According to PET-OMat-S (machine-learned potential), Fe₂CoPd₂Ni in Amm2 (+1.5% uniaxial strain along [010]) has a mean atomic volume of 12.8 Å^3/atom. At the PBEsol level, ordered Y₃Sc₀.₅In₀.₅N₄ in R3̄m (-1% biaxial strain in the (10-10) plane) shows a mean atomic volume of 13.5 Å^3/atom. At the r2SCAN level, Ba3SrTa2O9 in P63/mmc (-2.4% biaxial strain in the (10-10) plane) shows a mean atomic volume of 16.2 Å^3/atom. In experiments on unstrained Ba3SrTa2O9 (P63/mmc), the volume is 16.34 Å³/atom (diffraction). At the PBE level, ordered PdGe₀.₂₅Si₀.₇₅ in Pm (-2% biaxial strain in the (010) plane) shows a mean atomic volume of 15.3 Å^3/atom. According to optB88-vdW, lithium orthothiophosphate in I4̄2m (+2% uniaxial strain along [110]) has a mean atomic volume of 19.8 Å^3/atom. At the PET-MAD-S 1.6 (machine-learned potential) level, KLaZrTiO₆ in I4̄ shows a mean atomic volume of 12.8 Å^3/atom. At the PBEsol level, CuNi3Al4 in P4/mmm shows a mean atomic volume of 12.0 Å^3/atom. According to LDA, Sr₂TiN₂I₂ in I4/mmm (at 10 GPa) has a mean atomic volume of 18.5 Å^3/atom.